compound	symmetry	system	method	remark	result	measured
tetragonal SnMg2Se4	#121	on the lattice of Mg2GeSe4	r2SCAN	-	wavenumber of the lowest-lying optical phonon at the Brillouin zone centre (negative if imaginary) 72.53 1/cm; ε∞ (isotropic average) 5.202; long-wavelength refractive index n∞ averaged over polarisation directions 2.281; birefringence (ne − no) 0.000	-
fluorite cadmium difluoride	#225	-	PBEsol	doubtful: two programs disagree under PBEsol	mean phonon thermal conductivity κph at a temperature of 300 K 4.154 W/m·K; average lattice thermal conductivity of the isotopically pure crystal at 300 K 4.165 W/m·K	thermal conductivity = 4.4 W/(m K) (300 K, steady-state longitudinal heat flow)